{"compound": "Mg2CdZnSe4", "space_group": "Amm2", "method": "DFT (LDA)", "volume [Å³/atom]": 24.9}
{"compound": "La2Pd2PSbO2", "space_group": "P4mm", "method": "DFT-HSE06", "volume [Å³/atom]": 19.2}
{"compound": "Zn4Se3Te", "space_group": "R3m", "method": "DFT-PBEsol", "energy of formation [eV/atom]": -0.58}
{"compound": "cubic perovskite RbZnF3", "method": "mBJ", "calculated band gap [eV]": 6.73}
{"compound": "HfTaAg", "space_group": "P4/nmm", "method": "DFT-r2SCAN", "resistivity times mean free path, ρλ (along c) [10⁻¹⁶ Ω m²]": 17.93}
{"compound": "Ba2Mg", "space_group": "I4/mmm", "method": "DFT-r2SCAN", "remark": "without LO-TO splitting", "top optical phonon [cm-1]": 158}
{"compound": "Zr6CoIn2", "space_group": "P-62m", "method": "DFT-HSE06", "calculated band gap [eV]": 0.00}
{"compound": "B2NP", "space_group": "R3m", "method": "SOGGA", "density of states within about 0.2 eV of the Fermi level [states/eV per atom]": 0.036}
{"compound": "MgBeZn2S4", "space_group": "P3m1", "method": "MS1", "energy of formation [eV/atom]": -1.03}
{"compound": "ZnCd3SSe2Te", "space_group": "Cm", "method": "DFT-HSE06", "volume [Å³/atom]": 27.9}
{"compound": "MgCd2ZnTe4", "space_group": "R3m", "method": "mBJ", "mean electron mass [m_e]": 0.18}
{"compound": "InGa2AlO6", "space_group": "R-3", "system": "P = 10 GPa", "method": "MS-B86bl", "volume [Å³/atom]": 10.2}
{"compound": "TiS2", "space_group": "P21/c", "method": "GFN1-xTB (tight binding)", "lowest optical phonon at the zone centre (negative if imaginary) [cm⁻¹]": 66.08}
{"compound": "chalcopyrite MgSiAs2", "method": "vdW-DF3-opt2", "calculated band gap [eV]": 1.21, "experiment": "band gap = 1.83 eV"}
{"compound": "GeNb3C3Sn", "space_group": "Pmm2", "system": "+0.5% biaxial strain in the (001) plane", "method": "DFT-HSE06", "calculated band gap [eV]": 0.00}
{"compound": "LaAu2ZnGa", "space_group": "I-4m2", "method": "TM", "density of states within about 0.2 eV of the Fermi level [states/eV per atom]": 0.621}
{"compound": "Al6PAs5", "space_group": "P-4m2", "system": "P = 1 GPa", "method": "DFT-r2SCAN", "lowest optical phonon at the zone centre (negative if imaginary) [cm⁻¹]": 69.32, "mean lattice thermal conductivity at 300 K [W/(m K)]": 59.23, "lattice thermal conductivity across the c axis at 300 K [W/(m K)]": 67.25, "lattice thermal conductivity along the c axis at 300 K [W/(m K)]": 43.20, "mean lattice thermal conductivity at 300 K with a single isotope of each element [W/(m K)]": 59.23}
{"compound": "FeSi-type PtAl", "system": "-0.8% isotropic strain within the (111) plane", "method": "DFT-HSE06", "remark": "without LO-TO splitting", "top optical phonon [cm-1]": 355}
{"compound": "SrLaPt2P2", "space_group": "P-3m1", "method": "DFT-HSE06", "energy of formation [eV/atom]": -1.42}
{"compound": "CdZn2HgSeTe3", "space_group": "Cm", "system": "under biaxial strain of +2% in the (001) plane, other dimensions fixed", "method": "DFT-r2SCAN", "lowest optical phonon at the zone centre (negative if imaginary) [cm⁻¹]": 23.31}
{"compound": "In5Al2As5P2", "space_group": "R3m", "method": "DFT (LDA)", "remark": "doubtful: the gap is so narrow that the bands may be inverted", "mean electron mass [m_e]": 0.03}
{"compound": "KTiF2BrCl", "space_group": "I4/mmm", "method": "DFT-PBEsol", "energy of mixing from KTiF2Cl2 and KTiF2Br2 in the P4/mmm structure [meV/atom]": 4.115, "Poisson's ratio (Hill average)": 0.298, "longitudinal speed of sound in a polycrystal [km/s]": 5.064, "transverse speed of sound in a polycrystal [km/s]": 2.718, "elastic Debye temperature [K]": 324.6}
{"compound": "LaScInN3", "space_group": "P2/m", "system": "at the lattice parameters of YScInN3", "method": "HISS", "calculated band gap [eV]": 1.30}
{"compound": "Ag2HgGeS3Te", "space_group": "Cm", "system": "-1.5% biaxial strain in the (001) plane", "method": "DFT-PBEsol", "remark": "without LO-TO splitting", "top optical phonon [cm-1]": 366}